Formula; Symmetry; expt.; Method; Result
CuSr2O2Br2; I4/mmm, #139; volume 19.50 Å³/atom (diffraction); revPBE+D3; atomic volume 19.2 Å^3/atom
perovskite CoKF3; -; a = 4.069 Å; BLYP; unit cell dimension a 4.154 angstrom
Cr2N; P-31m, #162; formation enthalpy -131.8 kJ/mol (298.15 K); r²SCANh; E_form -0.36 eV/atom
Heusler AlTiCo2; -; formation enthalpy -0.57 eV/atom (powder, 298 K, high-temperature direct synthesis calorimetry); revTPSS; E_form -0.63 eV/atom
KI; Fm-3m, #225; electronic permittivity 2.69 (rock-salt, square of optical refractive index); PBE0; electronic part of the relative permittivity (εel) 2.67
otavite (CdCO3); R-3c; -; LAK; "elastic constant C33 115 GPa; elastic constant C44 36.8 GPa; elastic constant C66 45.9 GPa"
rock-salt BaO; -; formation enthalpy -558.1 kJ/mol, or -2.892 eV/atom (cubic, 293 K); PET-OMat (a learned potential that was trained on PBE), at its own relaxed structure and not DFT's; E_form -2.47 eV/atom
La2MgTiO6; P21/c; -; r2SCAN meta-GGA; E_form -3.58 eV/atom